Calculated properties

Within HSE06 with spin-orbit coupling where it matters, at 300 K, Be2Ga5P5Se2 (Imm2) (carriers: holes) is found to have a valence-band DOS effective mass m_d* from HSE06 of 0.77 m₀.
Within r²SCAN+U, rhombohedral CoRhO3 (R3c) is found to have a maximum atomic magnetic moment μ_max of 2.31 Bohr magnetons, a net magnetization of 0.46 T, an abs(P(E_F)) of 100 % and a ferromagnetic stabilization energy relative to the lowest competing magnetic order of 40 meV per magnetic atom.
Within r²SCAN, tetragonal EuMg2Au4 (I4/mmm) is found to have a maximum atomic magnetic moment μ_max of 6.75 Bohr magnetons, a net magnetization of 0.58 T, an abs(P(E_F)) of 35 % and a ferromagnetic stabilization energy relative to the lowest competing magnetic order of 5 meV per magnetic atom.
Within r²SCAN, tetragonal TlGaThSe4 (P4/nbm) is found to have an E_form of -1.17 eV/atom.
monoclinic SiS2 (P2_1/c) was studied in r²SCAN+rVV10, where its incompressibility equals 19 GPa.
Within r²SCAN, triclinic Rb2SnNb4B8O24 (P1) is found to have a magnetic moment of 0.00 μ_B/atom.
Within r²SCAN, tetragonal Sc2Ti3Si4 (P4_12_12) is found to have a volume of 16.4 Å³ per atom.
tetragonal BaCa4Cu2N4 (P4/ncc) was studied in HSE06, where its volume equals 19.2 Å³ per atom. In the lab, BaCa4Cu2N4 (P4/ncc) shows a volume of 19.39 Å³/atom (diffraction).
B-Ta2O5 was studied in PBEsol, where its volume equals 12.0 Å³ per atom. Experiment gives Ta2O5 (Pmmm) a volume of 12.73 Å³/atom (diffraction).
Within r²SCAN+U, triclinic CaNiVO5 (P-1) is found to have a crystallographic density D_x of 4.04 g cm⁻³ and a Fermi-level density of states of 0.06 per eV per atom.
Zr4Cu4In3Sn (P-43m) was studied in r²SCAN, where its crystallographic density D_x equals 7.55 g cm⁻³, its ΔE vs. competing phases equals 22 meV per atom, its E_coh equals 4.42 eV/atom and its Fermi-level density of states equals 0.25 per eV per atom.
Within r²SCAN, cubic Ni7Ga (Fm-3m) is found to have a magnetic moment of 0.51 μ_B/atom.
monoclinic MoPt2 (P2/m) was studied in r²SCAN, where its magnetic moment equals 0.00 μ_B/atom.
Within r²SCAN+U, tetragonal Ba5Ho8Mn4O21 (110) (I4/m) is found to have an E_ads(H) on an anion of 0.49 eV.
Within r²SCAN, the (0001) surface of LiPt5Cu3 (P-31m) is found to have a surface energy σ of 1.52 J/m2.
Within r²SCAN+rVV10, the (10-10) surface of KW3Te3 (P63/m) is found to have a WF of 2.93 eV.
monoclinic Na2Bi2Ti3O10 (Pc) was studied in HSE06, where its computed min. direct gap equals 4.16 eV.
monoclinic Sc2Te3 (P2_1/m) was studied in PBEsol, where its incompressibility equals 32 GPa.
CuPdO2 (Pmmm) was studied in r²SCAN, where its E_form equals -0.66 eV/atom.
Within r²SCAN0, IrSi23O47F (Amm2) is found to have a computed energy gap of 6.35 eV.
Within HSE06, corundum-type Ti2O3 is found to have a computed min. direct gap of 0.50 eV.
tetragonal BaZnAsF (P4/nmm) was studied in r²SCAN, where its crystallographic density D_x equals 5.75 g cm⁻³, its ΔE vs. competing phases equals -25 meV per atom and its E_coh equals 3.92 eV/atom.
Within r²SCAN+rVV10, Mo2Te3S (P63/mmc) is found to have a computed energy gap of 0.76 eV.
Within r²SCAN, cubic MgSc2O4 (100) (Fd-3m) is found to have a surface energy σ of 1.30 J/m2.